DFT results

Task: estimate the DFT (PBE) result for the rhombohedral ZrSiC2 (11-20) surface (space group No. 160) (9.9 Å slab).
Answer: VBM depth below vacuum 3.26 eV

Q: What does SevenNet-0+D3(BJ) (machine-learned potential) give for orthorhombic FeTeSe (space group No. 31)?
A: The average volume per atom is 18.1 Å3/atom.

Q: What does LAK give for the (001) surface of SnGe2O6 (space group C2/c) (8.0 Å film)?
A: The VBM depth below vacuum is 7.36 eV.

Task: estimate the DFT (PBEsol) result for monoclinic NiPt2CoFe4 (space group No. 8).
Answer: D(E) averaged from about 0.4 eV below to about 0.4 eV above EF 0.917 states/eV per atom, electron spin polarization in an energy window around EF -30.54 % and maximum local spin moment 2.777 Bohr magnetons

Q: What does PBE+D3(BJ) give for the (110) surface of zinc-blende AlAs (space group F-43m) (10.1 Å film)?
A: The specific surface energy is 0.96 J/m2.

Task: estimate the DFT (PBE) result for a neutral iron vacancy in tetragonal Co4Fe (space group No. 139) (25-atom simulation cell).
Answer: mean radial shift ⟨Δr⟩ of the defect's first neighbours (negative if inward) -0.060 Å and displacement d_max of the most displaced host atom 0.154 Å

Task: estimate the DFT (r2SCAN) result for Ga2AlInSb4 (space group Pm) (remark: doubtful: it includes the strain energy of another functional's geometry).
Answer: mixing enthalpy with respect to P3m1 GaAlSb2 and P3m1 GaInSb2 0.650 meV per atom

Task: estimate the SevenNet-0+D3(BJ) (machine-learned potential) result for the (001) surface of GeSiO4 (space group P21/c) (9.4 Å film).
Answer: specific surface energy 1.86 J/m2

Q: What does rev-vdW-DF2 give for a two-dimensional (2D) nanosheet of monoclinic manganese phosphorus triselenide (MnPSe3) (space group No. 12) (1 monolayer)?
A: The work function Φ is 5.03 eV.

Experimentally, SnSe (orthorhombic (GeS-type, Pnma)) has an ionisation energy of 4.92 eV ((100) face, XPS secondary cut-off).
Task: estimate the r2SCAN+rVV10 result for a sheet of α-SnSe (space group Pnma) (2 layers).
Answer: VBM depth below vacuum 4.64 eV

Q: What does DFT (PBEsol) give for the (100) surface of HfNiSi2 (space group Pmn21) (3.8 Å film)?
A: The nearest-neighbor distance averaged over all atoms is 2.385 Å, the vertical distance between the film's topmost and bottommost nuclei is 2.302 Å and the shortest interatomic contact is 2.278 Å.

Task: estimate the DFT (r2SCAN) result for the orthorhombic barium bromide (001) surface (9.9 Å slab).
Answer: VBM depth below vacuum 6.87 eV

Q: What does DFT (r2SCAN) give for monoclinic B2Nb2SO7 (space group No. 8) (remark: doubtful: it includes the strain energy of another functional's geometry)?
A: The mixing enthalpy with respect to I41/amd BNbO4 and I41/amd BNbS4 is 174.6 meV per atom.

Task: estimate the DFT (LDA) result for a two-dimensional (2D) nanosheet of tetragonal PbMgO2 (space group No. 99) (2L) (remark: doubtful).
Answer: VBM depth below vacuum 4.26 eV

Q: What does r2SCAN+D3(BJ) give for monoclinic Nb2PdS3Se3 (space group No. 8)?
A: The average volume per atom is 20.5 Å3/atom.

Task: estimate the revTPSS result for a phosphorus atom occupying a sulfur lattice site in a sheet of WSSe (1-in-12 replacement).
Answer: total magnetic moment per cell 0.998 Bohr magnetons and maximum local spin moment 0.165 Bohr magnetons